According to PET-MAD-S 1.6 (machine-learned potential), LiSbTa2N4 in I-4m2 (remark: without LO-TO splitting) has a highest-frequency Γ mode without LO–TO splitting of 555 1/cm.
In experiments on GaP (F-43m), the highest zone-centre phonon is 364.2 cm⁻¹ (far-infrared ellipsometry). At the PBEsol level, wurtzite GaP in P63mc (remark: without LO-TO splitting) shows a highest-frequency Γ mode without LO–TO splitting of 366 1/cm.
Experimentally, MgTe (phase not stated) has a zone-centre TO phonon of 235 cm⁻¹ (300 K, Raman spectroscopy). According to r2SCAN+D3(BJ), MgTe in F-43m (remark: without LO-TO splitting) has a highest-frequency Γ mode without LO–TO splitting of 245 1/cm.
At the CHGNet 0.3.0 (machine-learned potential) level, Pb3SnS4 in Cmmm (under 6 GPa pressure) (remark: without LO-TO splitting) shows a highest-frequency Γ mode without LO–TO splitting of 274 1/cm.
At the PBEsol level, TiSi in Cmmm (+1.5% (001) biaxial strain) (remark: without LO-TO splitting) shows a highest-frequency Γ mode without LO–TO splitting of 367 1/cm.
According to SevenNet-0 (machine-learned potential), VMnAs2 in P-3m1 (remark: without LO-TO splitting) has a highest-frequency Γ mode without LO–TO splitting of 252 1/cm.
At the EAM (force field) level, CuPdCoFe3 in Amm2 (remark: without LO-TO splitting) shows a highest-frequency Γ mode without LO–TO splitting of 262 1/cm.
At the MACE-MPA-0 (machine-learned potential) level, NaCu2Br3 in Cmcm (remark: without LO-TO splitting) shows a highest-frequency Γ mode without LO–TO splitting of 196 1/cm.
According to MACE-MPA-0 (machine-learned potential), Ni2PtCoFe6 in P4mm (remark: without LO-TO splitting) has a highest-frequency Γ mode without LO–TO splitting of 245 1/cm.
According to LDA, GeBiSbSe4 in I-4m2 (remark: without LO-TO splitting) has a highest-frequency Γ mode without LO–TO splitting of 136 1/cm.
According to PET-OMat-S (machine-learned potential), Ni5MnCoFe7 in P4mm (remark: without LO-TO splitting) has a highest-frequency Γ mode without LO–TO splitting of 283 1/cm.
At the PET-OMat-S (machine-learned potential) level, VLi2Te2 in P-4m2 (remark: without LO-TO splitting) shows a highest-frequency Γ mode without LO–TO splitting of 327 1/cm.
According to PET-OMat-S (machine-learned potential), GaAl3N4 in Pm-3m (under 16 GPa pressure) (remark: without LO-TO splitting) has a highest-frequency Γ mode without LO–TO splitting of 725 1/cm.
According to PBEsol, ZrHfO4 in P-4m2 (-2% (001) biaxial strain) (remark: without LO-TO splitting) has a highest-frequency Γ mode without LO–TO splitting of 698 1/cm.
According to PBEsol, HgMn in Pm-3m (at the lattice parameters of MnPd) (remark: without LO-TO splitting) has a highest-frequency Γ mode without LO–TO splitting of 225 1/cm.
According to MACE-MPA-0 (machine-learned potential), Ba2ZrRuO6 in C2/m (remark: without LO-TO splitting) has a highest-frequency Γ mode without LO–TO splitting of 633 1/cm.
At the PET-OMat-S (machine-learned potential) level, SnHgMn2 in Pmmm (remark: not the ground state; without LO-TO splitting) shows a highest-frequency Γ mode without LO–TO splitting of 188 1/cm.
At the PBEsol level, Al2InP3 in P3m1 (-3.6% (0001) biaxial strain) (remark: without LO-TO splitting) shows a highest-frequency Γ mode without LO–TO splitting of 454 1/cm.
According to EAM (force field), Fe2CoPdNi4 in C2/m (remark: without LO-TO splitting) has a highest-frequency Γ mode without LO–TO splitting of 302 1/cm.
According to r2SCAN, hcp Ir in P63/mmc (at 15 GPa) (remark: without LO-TO splitting) has a highest-frequency Γ mode without LO–TO splitting of 221 1/cm.
At the PBEsol level, Ga3AlP4 in P3m1 (on the lattice of Ga3AlAs4) (remark: without LO-TO splitting) shows a highest-frequency Γ mode without LO–TO splitting of 385 1/cm.
According to r2SCAN, chalcopyrite GaAgTe2 (remark: without LO-TO splitting) has a highest-frequency Γ mode without LO–TO splitting of 204 1/cm.
At the LDA level, KNbS3 in R3m (remark: without LO-TO splitting) shows a highest-frequency Γ mode without LO–TO splitting of 398 1/cm.
According to PBEsol, hcp Au (remark: without LO-TO splitting) has a highest-frequency Γ mode without LO–TO splitting of 147 1/cm.
At the bond-order (force field) level, Cd3SeTe2 in P3m1 (-3.6% strain along [0001], no Poisson relaxation) (remark: without LO-TO splitting) shows a highest-frequency Γ mode without LO–TO splitting of 219 1/cm.
According to PET-OMat-S (machine-learned potential), B2 MoW (remark: without LO-TO splitting) has a highest-frequency Γ mode without LO–TO splitting of 176 1/cm.
At the GFN1-xTB (tight binding) level, Al4PAs2Sb in R3m (+1% uniaxial strain along [0001]) (remark: without LO-TO splitting) shows a highest-frequency Γ mode without LO–TO splitting of 406 1/cm.
At the PBE level, Al2PAs in P3m1 (at the lattice parameters of Ga2PAs) (remark: without LO-TO splitting) shows a highest-frequency Γ mode without LO–TO splitting of 426 1/cm.
At the SevenNet-0 (machine-learned potential) level, NiIrRuSi6 in I4mm (remark: without LO-TO splitting) shows a highest-frequency Γ mode without LO–TO splitting of 333 1/cm.
At the PBE level, NdNaS2 in R-3m (+1% (0001) biaxial strain) (remark: without LO-TO splitting) shows a highest-frequency Γ mode without LO–TO splitting of 239 1/cm.
At the PBEsol level, Ag2ClI in P3m1 (remark: without LO-TO splitting) shows a highest-frequency Γ mode without LO–TO splitting of 187 1/cm.
At the PET-OMat-S (machine-learned potential) level, BiLiGe2O6 in P4/mmm (under 12 GPa pressure) (remark: without LO-TO splitting) shows a highest-frequency Γ mode without LO–TO splitting of 913 1/cm.